DFT results

DFT-PBEsol run on Ca1 In1 Pd2 Sr1 (Cc) finished: volume per atom = 23.7 Å^3/atom
DFT-PBEsol run on Fe3 Mn2 Ni4 Pt3 (Pm) finished: volume per atom = 12.2 Å^3/atom
DFT-PBEsol run on Pd2GeSi (Pmc21) finished: volume per atom = 15.2 Å^3/atom
DFT-PBEsol run on antifluorite Li2Se finished: volume per atom = 17.5 Å^3/atom [measured: volume 18.05 Å³/atom (diffraction)]